First-principles data

Within PET-OMat-S (machine-learned potential), AuGaTe2 (P-3m1) is found to have a ΔH$_{f}$ of -0.06 eV/atom.
KNbO3 (Amm2) (started as Amm2) was studied in GGA-PBEsol, where its ΔH$_{f}$ equals -2.61 eV/atom. As measured, it has a formation enthalpy of -1336 kJ/mol (orthorhombic perovskite, powder, 298 K, oxide melt solution calorimetry with thermochemical cycle).
Within r²SCAN, Ca$_{3}$VO$_{4}$ (Pm-3m, #221) is found to have a ΔH$_{f}$ of -2.90 eV/atom.
Within LDA, Sn$_{5}$S$_{2}$Se$_{8}$ (P-3m1, #164) (remark: doubtful: it includes the strain energy of another functional's geometry) is found to have a ΔH$_{f}$ of -0.36 eV/atom.
Ag$_{2}$In$_{2}$SeTe$_{3}$ (Pm, #6) (Pm ordering, 58% unlike pairs) was studied in r2SCAN+rVV10 (remark: doubtful: it includes the strain energy of another functional's geometry), where its ΔH$_{f}$ equals -0.33 eV/atom.
In2Ga2P3As (Cm) was studied in r²SCAN (remark: doubtful: it includes the strain energy of another functional's geometry), where its ΔH$_{f}$ equals -0.42 eV/atom.
Within SevenNet-l3i5 (machine-learned potential), Ru$_{3}$NiGeSi$_{3}$ (Pm, #6) is found to have a ΔH$_{f}$ of -0.51 eV/atom.
Within GGA-PBEsol, GeSi$_{2}$O$_{6}$ (C222, #21) is found to have a ΔH$_{f}$ of -2.44 eV/atom.
Within r²SCAN, Pt$_{6}$TiSi$_{2}$ (P-6, #174) is found to have a ΔH$_{f}$ of -0.67 eV/atom.
Zr$_{3}$NbO$_{8}$ (Pmmm, #47) was studied in LAK (remark: doubtful: it includes the strain energy of another functional's geometry), where its ΔH$_{f}$ equals -3.46 eV/atom.
Within GGA-PBEsol, TiNbAlC (P-6m2, #187) is found to have a ΔH$_{f}$ of -0.70 eV/atom.
Within vdW-DF-C09, ZnGe$_{4}$S$_{5}$ (I4/mmm, #139) is found to have a ΔH$_{f}$ of -0.59 eV/atom.
Sr$_{2}$TiHfO$_{6}$ (I4/m, #87) was studied in GGA-PBEsol, where its ΔH$_{f}$ equals -3.39 eV/atom.
Within GGA-PBEsol, W3SiC4 (P-43m) is found to have a ΔH$_{f}$ of 0.49 eV/atom.
In3AlSb4 (Cm) (Cm order with 33% unlike pairs) was studied in GGA-PBEsol, where its ΔH$_{f}$ equals -0.08 eV/atom.
rutile TiO2 (P42/mnm) was studied in rSCAN, where its ΔH$_{f}$ equals -3.31 eV/atom. When it is measured, the formation enthalpy is -945 kJ/mol (rutile, 298.15 K).
Within r2SCAN+rVV10, Fe$_{2}$CoNi (Pmm2, #25) (remark: doubtful: it includes the strain energy of another functional's geometry) is found to have a ΔH$_{f}$ of -0.02 eV/atom.
Ag2Hg (P6/mmm) was studied in PBE+D3(BJ), where its ΔH$_{f}$ equals 0.09 eV/atom.
Sr$_{3}$Hf$_{2}$NbO$_{9}$ (P4/mmm, #123) was studied in MACE-MPA-0 (machine-learned potential), where its ΔH$_{f}$ equals -3.32 eV/atom.
Within vdW-DF-cx, MgSnO$_{2}$ (P4mm, #99) (remark: doubtful: it includes the strain energy of another functional's geometry) is found to have a ΔH$_{f}$ of -1.83 eV/atom.
Within PET-OMat-S (machine-learned potential), GeS (F-43m) (remark: doubtful: it includes the strain energy of another functional's geometry) is found to have a ΔH$_{f}$ of 0.01 eV/atom. Measurements on GeS (Pnma) find a formation enthalpy of -69 kJ/mol, or -0.358 eV/atom (298 K).
Ba$_{2}$ZrTiSe$_{6}$ (Pmm2, #25) was studied in GGA-PBE, where its ΔH$_{f}$ equals -1.50 eV/atom.
Cd2Mg3Se2Te3 (Cm) was studied in SevenNet-l3i5 (machine-learned potential), where its ΔH$_{f}$ equals -0.81 eV/atom.
Within GGA-PBEsol, YFeSi (P4/nmm, #129) is found to have a ΔH$_{f}$ of -0.72 eV/atom.